When Zn2CdO3 [P3m1, No. 156] is calculated with PBE, the a is 3.360 Å and the lattice constant c is 8.431 Å. We ran PBE+D3(BJ) on CuSnO2 [P4mm] and found that its a is 3.864 Å, its lattice constant c is 4.015 Å, its calculated density is 5.935 g/cm^3, its average nearest-neighbor distance is 2.037 Å and its average interlayer spacing is 4.014 Å. When the point defect In_Ge (site 3 of 4) in Ge2SiN4 [Pm, No. 6] (sublattice concentration 1/12) is calculated with PBE, the a is 8.030 Å, the b lattice parameter is 3.069 Å, the lattice constant c is 8.046 Å, the ⟨dNN⟩ (dopant site, 4-fold coordination) is 2.063 Å and the relative change in volume per atom is 2.278 %. We ran PBEsol on the point defect Ni_Cu in TlCu2Te2 [I4/mmm, No. 139] (10% Ni doping) and found that its a is 3.894 Å, its lattice constant c is 15.36 Å, its ⟨dNN⟩ (dopant site, 8-fold coordination) is 2.634 Å and its relative change in volume per atom is -0.874 %. When GaInSb2 [P3m1, No. 156] is calculated with PBE, the a is 4.533 Å, the lattice constant c is 7.476 Å, the calculated density is 5.343 g/cm^3, the average nearest-neighbor distance is 2.745 Å and the shortest interatomic distance is 2.704 Å. When monoclinic Ag2CO3 is calculated with PBE, the a is 3.351 Å, the b lattice parameter is 9.747 Å, the lattice constant c is 5.061 Å, the calculated density is 5.594 g/cm^3, the average nearest-neighbor distance is 1.604 Å and the β (conventional cell) is 98.01 deg. In the lab, it shows a = 4.852, b = 9.553, c = 3.255 Å (diffraction structure refinement, on the paper's own axes) and a density of 6.077 g/cm³ (monoclinic, 293 K). When Pt2LaGeSi [P4/nmm, No. 129] is calculated with PBE, the a is 4.361 Å, the lattice constant c is 10.06 Å, the calculated density is 10.93 g/cm^3, the average nearest-neighbor distance is 2.659 Å and the shortest interatomic distance is 2.454 Å. We ran PBE on the point defect Al_Zn in a sheet of Zn2MnMgCl8 (sublattice concentration 1/6) and found that its a is 7.316 Å, its b lattice parameter is 12.65 Å, its thickness d from the bottommost to the topmost atom is 2.860 Å, its ⟨dNN⟩ (dopant site, 6-fold coordination) is 2.365 Å and its areal strain based on area per atom is 0.523 %. We ran PBE on Au substituting for Cd (site 3 of 3) in Mg3Cd5Te8 [Amm2] (1 in 10) and found that its a is 4.602 Å, its b lattice parameter is 9.249 Å, its lattice constant c is 26.48 Å, its ⟨dNN⟩ (dopant site, 4-fold coordination) is 2.762 Å and its relative change in volume per atom is -0.956 %. When GaP [I-4m2, No. 119] (biaxially strained by +1.2% in the (001) plane) is calculated with PBE, the a is 3.938 Å and the lattice constant c is 5.448 Å. When Ga3Ta [I4/mmm, No. 139] is calculated with PBEsol, the a is 3.792 Å, the lattice constant c is 8.658 Å, the calculated density is 10.41 g/cm^3, the average nearest-neighbor distance is 2.681 Å and the shortest interatomic distance is 2.681 Å. In experiments on it, a = 3.796, c = 8.704 Å (D022). We ran PBEsol on the point defect S_As in GaAs [I-4m2, No. 119] ((001)-oriented, in-plane biaxial strain of -3%, 1 of 16 sites doped) and found that its a is 3.883 Å, its lattice constant c is 5.902 Å, its ⟨dNN⟩ (dopant site, 4-fold coordination) is 2.444 Å and its relative change in volume per atom is 0.496 %. When As substituting for Te (site 1 of 4) in W3MoTe8 [P-6m2] (4.17% As) is calculated with r2SCAN+rVV10, the a is 3.537 Å, the lattice constant c is 28.06 Å, the ⟨dNN⟩ (dopant site, 3-fold coordination) is 2.521 Å and the relative change in volume per atom is -1.374 %. When h-TiBaO3 is calculated with PBE, the a is 5.763 Å and the lattice constant c is 14.05 Å. Experiment gives it a = 5.74, c = 14.05 Å (hexagonal). We ran PBE on the point defect In_Cd in SnCd4SiO8 [F-43m, No. 216] (25% In doping) and found that its a is 9.095 Å, its ⟨dNN⟩ (dopant site, 6-fold coordination) is 2.281 Å and its relative change in volume per atom is 1.183 %. When the point defect As_P in chalcopyrite-type ZnGeP2 (sublattice concentration 1/16) is calculated with PBEsol, the a is 5.446 Å, the lattice constant c is 10.72 Å, the ⟨dNN⟩ (dopant site, 4-fold coordination) is 2.416 Å and the relative change in volume per atom is 0.777 %. We ran PBEsol on Zn substituting for Si (next to 3 Ni, 4 Ru and 6 Si) in RuNiSi2 [P21] (1 in 16) and found that its a is 4.570 Å, its b lattice parameter is 4.607 Å, its lattice constant c is 4.575 Å, its ⟨dNN⟩ (dopant site, 13-fold coordination) is 2.647 Å and its relative change in volume per atom is 0.660 %. We ran PBE on MoTiC [P3m1, No. 156] and found that its a is 3.015 Å and its lattice constant c is 4.822 Å. We ran PBE on In2Sc3N5 [Immm, No. 71] and found that its a is 3.263 Å, its b lattice parameter is 4.602 Å, its lattice constant c is 16.18 Å, its calculated density is 5.941 g/cm^3, its average nearest-neighbor distance is 2.270 Å and its shortest interatomic distance is 2.237 Å. We ran r2SCAN on Sn substituting for Ga (site 1 of 2) in Ag2Ga [P-62m] (1 in 9) and found that its a is 7.750 Å, its lattice constant c is 2.964 Å, its ⟨dNN⟩ (dopant site, 11-fold coordination) is 2.923 Å and its relative change in volume per atom is 2.183 %. We ran PBE+D3(BJ) on the point defect Br_Se in Se [P3121, No. 152] (5.56% Br doping) and found that its a is 4.011 Å, its lattice constant c is 5.243 Å, its ⟨dNN⟩ (dopant site, 2-fold coordination) is 2.724 Å and its relative change in volume per atom is 0.624 %. When the point defect W_Hf in Zr2HfN3 [I4/mmm, No. 139] (sublattice concentration 1/5) is calculated with PBE, the a is 3.228 Å, the lattice constant c is 13.68 Å, the ⟨dNN⟩ (dopant site, 6-fold coordination) is 2.295 Å and the relative change in volume per atom is -0.900 %. We ran PBEsol on HfTiGa4 [I-4m2] and found that its a is 3.949 Å and its lattice constant c is 24.67 Å. We ran PBE on Pd2Pt [P-3m1, No. 164] and found that its a is 2.785 Å and its lattice constant c is 13.74 Å.